Computed values

Crystal & Space group & Case & Method & Remark & Result & observed \\
\hline
Pb2ZrHfO6 & Fm-3m, no. 225 & - & MACE-MPA-0 (machine-learned potential) & without LO-TO splitting & highest-frequency Γ mode without LO–TO splitting 800 cm^-1 & - \\
ordered MoSe0.5S1.5 & P3m1, no. 156 & (0001) biaxial strain, ε∥ = +1.6%, ε⊥ = 0 & rev-vdW-DF2 & - & effective mass of electrons 0.62 m_e & - \\
Bi4Te3SSe2 & Pm, no. 6 & -3% strain along the [001] axis, no transverse cell relaxation & PET-MAD-S 1.6+D3(BJ) (machine-learned potential) & - & strain energy 3.791 meV/atom; applied uniaxial stress (σ > 0 for tension) -1.392 GPa & - \\
NbWTi2O8 & P2/m, no. 10 & -1% equibiaxial strain in (010) & PET-OMAD-S (machine-learned potential) & - & average volume per atom 10.8 Å^3/atom & - \\
RuIr & P4/mmm & - & DFT (r2SCAN) & - & lowest optical-branch frequency at the BZ center (negative for an imaginary mode) 151.0 cm^-1 & - \\
Ga2Al2P3As & Amm2, no. 38 & -2.4% [010] uniaxial strain & DFT-PBE & doubtful & mean clamped-ion dielectric constant 9.818; mean long-wavelength refractive index 3.133 & - \\
SnAu & P63mc, no. 186 & lattice parameters set to SnGe values & DFT-PBEsol & doubtful & density of states at the Fermi level 0.593 states/eV per atom; Fermi velocity averaged over the Fermi surface 6.927 10⁵ m/s & - \\
beta-stannous selenide & Cmcm, no. 63 & - & rev-vdW-DF2 & - & average volume per atom 26.8 Å^3/atom & SnSe (Fm-3m): volume 27.27 Å³/atom (diffraction) \\
TiMoN2 & P-3m1, no. 164 & +1.5% equibiaxial strain in (0001) & DFT (LDA) & - & average volume per atom 9.7 Å^3/atom & - \\
CaAl2Si2 & P-3m1, no. 164 & - & DFT-PBE & - & average volume per atom 21.2 Å^3/atom & volume 21.11 Å³/atom (diffraction) \\
ordered Sn0.5Si0.5O2 & F-43m, no. 216 & - & DFT-PBEsol & doubtful & hole effective mass (harmonic mean over directions) 2.162 m_e & - \\
ordered Ge1.5Si1.5N4 & P-6, no. 174 & - & revPBE & - & computed minimum direct energy gap 3.478 eV & - \\